{"formula": "copper titanium nitride (Cu2TiN2)", "sg": "P-3m1", "xc": "r2SCAN+SOC", "electronic density of states near the Fermi level (within about 0.2 eV) [states/eV per atom]": 0.186}
{"formula": "RuCo3Al4 intermetallic", "sg": "P4/mmm", "xc": "hybrid DFT (HSE06)", "electronic density of states near the Fermi level (within about 0.2 eV) [states/eV per atom]": 0.151}
{"formula": "barium strontium aluminum oxide (Ba2SrAlO)", "sg": "P4/mmm", "xc": "BLYP", "electronic density of states near the Fermi level (within about 0.2 eV) [states/eV per atom]": 0.759}
{"formula": "TiWMn", "sg": "I4mm", "xc": "DFT (PBEsol)", "electronic density of states near the Fermi level (within about 0.2 eV) [states/eV per atom]": 0.440, "⟨vF⟩ [10⁵ m/s]": 5.446}
{"formula": "V8Nb", "sg": "I4/mmm", "xc": "DFT (r2SCAN)", "electronic density of states near the Fermi level (within about 0.2 eV) [states/eV per atom]": 1.552}
{"formula": "tungsten cobalt nickel silicide (W2CoNiSi2)", "sg": "R-3m", "case": "at the lattice parameters of Ta2CoNiSi2", "xc": "DFT (PBEsol)", "electronic density of states near the Fermi level (within about 0.2 eV) [states/eV per atom]": 1.032}
{"formula": "Sr6Pt2Au", "sg": "P-31m", "case": "+2.4% biaxial strain in the (0001) plane, other dimensions held", "xc": "optB88-vdW", "remark": "doubtful: the k-mesh, or the interpolation on it, may be too coarse", "electronic density of states near the Fermi level (within about 0.2 eV) [states/eV per atom]": 0.512}
{"formula": "Au5Al intermetallic", "sg": "P4/mmm", "xc": "DFT (PBEsol)", "electronic density of states near the Fermi level (within about 0.2 eV) [states/eV per atom]": 0.281}
{"formula": "Li4Pd2GaAl intermetallic", "sg": "P-6m2", "xc": "DFT (PBEsol)", "electronic density of states near the Fermi level (within about 0.2 eV) [states/eV per atom]": 0.410}
{"formula": "vanadium molybdenum nitride (V3MoN2)", "sg": "P3m1", "xc": "hybrid DFT (HSE06)", "electronic density of states near the Fermi level (within about 0.2 eV) [states/eV per atom]": 0.452}
{"formula": "Rh5Cu2 intermetallic", "sg": "Immm", "case": "uniaxial ε_[001] = +2.4%, ε⊥ = 0", "xc": "DFT (PBEsol)", "remark": "doubtful: the average over energy may be far from the value at the Fermi level itself, and can even change the other way", "electronic density of states near the Fermi level (within about 0.2 eV) [states/eV per atom]": 1.326}
{"formula": "lanthanum palladium silicide (LaPdSi2)", "sg": "Cmcm", "case": "biaxial ε∥ = +1.5%, (001) plane", "xc": "r2SCAN+SOC", "electronic density of states near the Fermi level (within about 0.2 eV) [states/eV per atom]": 0.386}
{"formula": "hafnium telluride (Hf5Te4)", "sg": "I4/m", "xc": "vdW-DF2", "electronic density of states near the Fermi level (within about 0.2 eV) [states/eV per atom]": 0.558}
{"formula": "TiNb4Mo5", "sg": "P4/mmm", "xc": "DFT-LDA", "remark": "doubtful", "electronic density of states near the Fermi level (within about 0.2 eV) [states/eV per atom]": 0.851}
{"formula": "hafnium zirconium titanium silicide (Hf2ZrTiSi4)", "sg": "Pm", "xc": "MS2", "electronic density of states near the Fermi level (within about 0.2 eV) [states/eV per atom]": 0.249}
{"formula": "tetrataenite (NiFe)", "case": "uniaxial ε_[110] = +2.25%, ε⊥ = 0", "xc": "LDA (VWN)", "electronic density of states near the Fermi level (within about 0.2 eV) [states/eV per atom]": 0.698, "⟨vF⟩ [10⁵ m/s]": 4.259, "spin polarization near the Fermi level [%]": -30.58, "largest local spin magnetic moment μ_spin [μ_B]": 2.534, "observed": "unstrained NiFe (alloy, Fm-3m): ordered moment 2.6 μB (for Fe, neutron diffuse scattering)"}
{"formula": "vanadium cobalt boride (VCo3B2)", "sg": "P6/mmm", "xc": "OFR2", "electronic density of states near the Fermi level (within about 0.2 eV) [states/eV per atom]": 0.755}
{"formula": "titanium telluride (Ti5Te4)", "sg": "I4/m", "case": "-1% [110] uniaxial strain", "xc": "DFT (PBEsol)", "electronic density of states near the Fermi level (within about 0.2 eV) [states/eV per atom]": 0.730, "E(ε) − E(0) [meV atom⁻¹]": 0.811, "uniaxial stress (+ tensile, − compressive) [GPa]": -1.195}
{"formula": "Rh2Cd3", "sg": "P-3m1", "xc": "LAK", "electronic density of states near the Fermi level (within about 0.2 eV) [states/eV per atom]": 0.323}
{"formula": "zinc vanadium selenide (Zn2VSe4)", "sg": "I-4", "case": "biaxial ε∥ = +2.4%, (001) plane", "xc": "DFT (r2SCAN)", "electronic density of states near the Fermi level (within about 0.2 eV) [states/eV per atom]": 0.286, "spin polarization near the Fermi level [%]": 100, "largest local spin magnetic moment μ_spin [μ_B]": 1.260, "E(ε) − E(0) [meV atom⁻¹]": 4.513, "average in-plane normal stress (+ tensile, − compressive) [GPa]": 1.276}
{"formula": "Y3Pt2Au3 intermetallic", "sg": "P-62m", "xc": "WC", "electronic density of states near the Fermi level (within about 0.2 eV) [states/eV per atom]": 0.646}
{"formula": "Sr2CoO3H", "sg": "Immm", "xc": "DFT (PBEsol)", "electronic density of states near the Fermi level (within about 0.2 eV) [states/eV per atom]": 0.318, "spin polarization near the Fermi level [%]": -61.58, "G_VRH [GPa]": 75.84, "Hill-averaged Young's modulus [GPa]": 189.6, "largest local spin magnetic moment μ_spin [μ_B]": 0.885, "Poisson's ratio (Voigt–Reuss–Hill average)": 0.250}
{"formula": "niobium boride (Nb3B2)", "sg": "P4/mbm", "xc": "AM05", "electronic density of states near the Fermi level (within about 0.2 eV) [states/eV per atom]": 0.268}
{"formula": "strontium hafnium tin sulfide (Sr2HfSnS6)", "sg": "P4mm", "xc": "hybrid DFT (HSE06)", "electronic density of states near the Fermi level (within about 0.2 eV) [states/eV per atom]": 0.063}
{"formula": "ZrTa2Fe3 intermetallic", "sg": "P4/mmm", "case": "(001)-plane biaxial strain: +2.4%, cell clamped out of plane", "xc": "SCAN", "electronic density of states near the Fermi level (within about 0.2 eV) [states/eV per atom]": 0.595, "spin polarization near the Fermi level [%]": 48.86, "largest local spin magnetic moment μ_spin [μ_B]": 1.412}
{"formula": "Hg2Pt2Ga", "sg": "Immm", "xc": "DFT (r2SCAN)", "electronic density of states near the Fermi level (within about 0.2 eV) [states/eV per atom]": 0.341}
{"formula": "niobium molybdenum lead germanide (Nb3Mo3PbGe)", "sg": "R3", "xc": "optB86b-vdW", "electronic density of states near the Fermi level (within about 0.2 eV) [states/eV per atom]": 0.449}
{"formula": "hcp Fe", "sg": "P63/mmc", "case": "+1.2% shear strain between [11-20] and [1-100]", "xc": "mBEEF", "electronic density of states near the Fermi level (within about 0.2 eV) [states/eV per atom]": 1.136, "⟨vF⟩ [10⁵ m/s]": 3.749, "E(ε) − E(0) [meV atom⁻¹]": 0.485, "σ_shear [GPa]": 2.409}
{"formula": "Mo2Co intermetallic", "sg": "I4/mcm", "xc": "WC", "electronic density of states near the Fermi level (within about 0.2 eV) [states/eV per atom]": 1.077}
{"formula": "potassium neptunium telluride (KNp2Te6)", "sg": "Immm", "xc": "WC", "electronic density of states near the Fermi level (within about 0.2 eV) [states/eV per atom]": 1.933, "spin polarization near the Fermi level [%]": 92.39}
{"formula": "Co4ZnGa3", "sg": "P4/mmm", "xc": "DFT (PBEsol)", "electronic density of states near the Fermi level (within about 0.2 eV) [states/eV per atom]": 0.376, "G_VRH [GPa]": 96.97, "Hill-averaged Young's modulus [GPa]": 250.0, "elastic stiffness constant C11 [GPa]": 280.5, "elastic stiffness constant C12 [GPa]": 158.4, "elastic stiffness constant C13 [GPa]": 154.3}
{"formula": "lead niobium oxide (Pb2NbO4)", "sg": "I4/mmm", "xc": "DFT-LDA", "electronic density of states near the Fermi level (within about 0.2 eV) [states/eV per atom]": 0.377}